Simulation summary

[LDA] vanadium aluminum carbide MAX phase in P6₃/mmc, no. 194: bulk modulus = 194 GPa; vs expt.: bulk modulus = 201 GPa (MAX phase)
[rev-vdW-DF2] diopside (calcium magnesium metasilicate): bulk modulus = 111 GPa; vs expt.: bulk modulus = 113 GPa (diopside)
[vdW-DF3-opt2] B2 CoAl in Pm-3m: ΔEf = -0.62 eV atom⁻¹; vs expt.: formation enthalpy = -26.4 kcal/mol (298 K)
[r²SCAN+rVV10] Cu₂BaGeS₄ in P3₁21, no. 152: computed minimum direct band gap = 1.49 eV; vs expt.: band gap = 2.47 eV (powder)
[r²SCAN+D3] orthorhombic LaGaO3 in Pnma: C33 = 341 GPa, C44 = 107 GPa, C66 = 92.2 GPa
[optB86b-vdW] colquiriite lithium calcium aluminum fluoride: C33 = 106 GPa, C44 = 51.7 GPa, C66 = 38.8 GPa
[r²SCAN0] tetragonal potassium azide: volume = 16.2 Å³/atom; vs expt.: volume = 16.62 Å³/atom (diffraction)
[r²SCAN+D3] hcp erbium (remark: 4f moments left out): local spin moment on Er = 0.34 μ_B; vs expt.: ordered moment = 9 μB (hcp, for Er, neutron diffraction)